DFT results

Task: estimate the MACE-MPA-0 (machine-learned potential) result for tetragonal silver mercury oxide Ag$_2$HgO$_4$ [I4$_1$/a].
Answer: heat of formation -0.2 eV per atom

Q: What does r2SCAN+SOC give for a neutral gold antisite on the copper site (Au$_{\mathrm{Cu}}$) (site 1 of 7) in orthorhombic RhAuCu$_{14}$ intermetallic [Amm2] (48-atom cell, from the pure elements) (remark: doubtful: it includes the strain energy of another functional's geometry)?
A: The formation energy is -0.1 eV.

Task: estimate the GGA-PBEsol result for a (110)-oriented surface of tetragonal Nb$_3$MoRu$_2$ intermetallic [P4/mmm] (9.0 Å film).
Answer: theoretical electronic band gap 0.0 eV

Q: What does HSE06 hybrid DFT give for monoclinic Hf$_2$Cu$_4$Se$_5$S [Pm]?
A: The E$_{onset}$ (α = 10 μm⁻¹) is 2.423 eV, the reflectance (589 nm) is 31.36 %, the optical constant n at 589 nm is 3.518, the extinction coefficient at 589 nm is 0.300, the optical constant n at 193 nm is 2.154 and the extinction coefficient at 193 nm is 1.398.

Task: estimate the HISS result for a neutral Se-on-S antisite (site 1 of 2) in Cd2Zn2S3Se [Amm2] (32-atom cell).
Answer: theoretical largest gap near E$_F$ 2.514 eV and theoretical energy separation between the highest filled and lowest empty states 2.514 eV

Q: What does GGA-PBEsol give for a (100)-oriented surface of tetragonal hafnium silicide Hf$_3$Si$_2$ [P4/mbm] (10.5 Å film)?
A: The WF is 3.9 eV.

Task: estimate the r2SCAN meta-GGA result for a (001)-oriented surface of tetragonal zirconium cobalt germanide ZrCoGe [P4/nmm] (19.2 Å film).
Answer: electronic DOS in a window of about ±0.2 eV centered on the Fermi energy 0.707 states/eV per atom

Q: What does vdW-DF2 give for a (110)-oriented surface of tetragonal Mg$_4$AgGa$_5$ intermetallic [P4/mmm] (8.4 Å film)?
A: The WF is 4.2 eV.

Task: estimate the r2SCAN meta-GGA result for monoclinic potassium rubidium tin iodide KRbSnI$_6$ [Pc].
Answer: average electron effective mass 0.64 m_e

Q: What does r2SCAN+D3(BJ)-ATM give for a (100)-oriented surface of tetragonal strontium palladium arsenide Sr$_2$Pd$_4$As$_3$ [I$\bar{4}$m2] (8.5 Å film) (remark: doubtful)?
A: The electronic DOS in a window of about ±0.2 eV centered on the Fermi energy is 0.469 states/eV per atom.

Task: estimate the MACE-MPA-0 (machine-learned potential) result for a neutral iron-site vacancy (V$_{\mathrm{Fe}}$) in triclinic Fe$_4$Pt$_4$Ni$_5$ intermetallic [P$\bar{1}$] (26-atom cell, from the pure elements).
Answer: formation energy 1.6 eV

Q: What does PET-OMat-S (machine-learned potential) give for CaPd4Ga6 [P-6m2]?
A: The heat of formation is -0.6 eV per atom.

Task: estimate the BEEF-vdW result for the (010) surface of In2ZrF6 [C2/m] (11.6 Å film).
Answer: theoretical electronic band gap 3.3 eV

Q: What does HSE06 hybrid DFT give for orthorhombic titanium tantalum silicide Ti$_2$TaSi$_6$ [C222]?
A: The electronic DOS in a window of about ±0.4 eV centered on the Fermi energy is 0.239 states/eV per atom.

Q: What does rVV10 give for a neutral Se vacancy (site 2 of 4) in TaW2MoSe8 [P-6m2] (36-atom cell, from the pure elements)?
A: The formation energy is 3.1 eV.

Task: estimate the vdW-DF-C09 result for a sheet of Hf3Pt2Se10 [C2/m] (1 layer).
Answer: E$_{vac}$ − E$_{CBM}$ 4.7 eV

Q: What does GGA-PBEsol give for a (11$\bar{2}$0)-oriented surface of rhombohedral MgZr$_3$Rh$_4$ intermetallic [R$\bar{3}$m] (4.6 Å film)?
A: The electronic DOS in a window of about ±0.2 eV centered on the Fermi energy is 0.723 states/eV per atom.

Q: What does HSE06 hybrid DFT give for a neutral magnesium-site vacancy (V$_{\mathrm{Mg}}$) in rhombohedral magnesium indium tin oxide MgIn$_2$SnO$_6$ [R3] (40-atom cell)?
A: The theoretical largest gap near E$_F$ is 2.142 eV, the theoretical energy separation between the highest filled and lowest empty states is 0.189 eV, the net spin magnetic moment per cell is 2 μ_B and the maximum atom-resolved spin moment is 0.362 μ_B.

Q: What does GGA-PBEsol give for the (001) surface of SrYO [C2/m] (7.8 Å film)?
A: The electronic DOS in a window of about ±0.2 eV centered on the Fermi energy is 0.784 states/eV per atom.

Q: What does r2SCAN meta-GGA give for a (001)-oriented surface of triclinic V$_2$Ni$_{13}$ intermetallic [P$\bar{1}$] (12.3 Å film)?
A: The electronic DOS in a window of about ±0.2 eV centered on the Fermi energy is 1.317 states/eV per atom.

Task: estimate the HSE06 hybrid DFT result for a (110)-oriented surface of tetragonal WCo$_3$Al$_2$ intermetallic [P4/mmm] (5.8 Å film) (remark: doubtful: it includes the strain energy of another functional's geometry).
Answer: E$_{surf}$ 3.0 J m⁻²

Q: What does BLYP give for a (0001) thin film of Mg$_6$Ir$_2$Rh intermetallic (about 8 Å thick (on the ordered crystal's own axes), with Hg for the outermost Mg)?
A: The theoretical electronic band gap is 0.0 eV.

Q: What does GGA-PBEsol give for a (100) thin film of scandium palladium silicide Sc$_2$PdSi$_2$ (about 13 Å thick (on the ordered crystal's own axes), with Mg for the outermost Sc)?
A: The electronic DOS in a window of about ±0.2 eV centered on the Fermi energy is 0.547 states/eV per atom.

Q: What does r2SCAN meta-GGA give for monoclinic rubidium iron sulfide RbFeS$_2$ [C2/m]?
A: The maximum atom-resolved spin moment is 3.321 μ_B.
When RbFeS2 (C2/c) is measured, the ordered moment is 1.83 μB (for Fe, ordered moment quoted from Bronger and co-workers).

Q: What does DFT-LDA give for a titanium substitutional on tantalum (Ti$_{\mathrm{Ta}}$) in AlB2-type tantalum diboride (1 in 8)?
A: The electronic DOS in a window of about ±0.4 eV centered on the Fermi energy is 0.306 states/eV per atom.

Task: estimate the GGA-PBEsol result for a neutral Pd vacancy (next to 2 Al, 2 Hf and 8 Pd) in HfPd8Al2 [Immm] (33-atom cell).
Answer: electronic DOS in a window of about ±0.4 eV centered on the Fermi energy 0.337 states/eV per atom

Q: What does MACE-MPA-0 (machine-learned potential) give for rhombohedral Ni$_2$CuAl$_4$ intermetallic [R$\bar{3}$m]?
A: The heat of formation is -0.5 eV per atom.

Q: What does GGA-PBEsol give for tetragonal strontium indium aluminum telluride SrInAlTe$_4$ [P4/nbm]?
A: The average electron effective mass is 0.20 m_e.

Task: estimate the rVV10 result for monoclinic tantalum chromium sulfide Ta$_2$CrS$_6$ [C2/m].
Answer: net magnetization 0.3 μB/atom

Task: estimate the r2SCAN meta-GGA result for tetragonal CdSn$_8$ intermetallic [I4/mmm].
Answer: electronic DOS in a window of about ±0.4 eV centered on the Fermi energy 0.500 states/eV per atom

Task: estimate the r2SCAN-L result for a tungsten substitutional on niobium (W$_{\mathrm{Nb}}$) (site 4 of 4) in trigonal zirconium tantalum niobium nitride ZrTaNb$_4$N$_6$ [P3m1] (1 in 16) (remark: doubtful: it includes the strain energy of another functional's geometry).
Answer: substitution energy E$_{sub}$ 2.2 eV

Task: estimate the HSE06 hybrid DFT result for a neutral fluorine-site vacancy (V$_{\mathrm{F}}$) (5-fold site) in tetragonal francium copper fluoride Fr$_2$CuF$_5$ [P4/mmm] (32-atom cell, from the pure elements) (remark: doubtful: it includes the strain energy of another functional's geometry).
Answer: formation energy 1.4 eV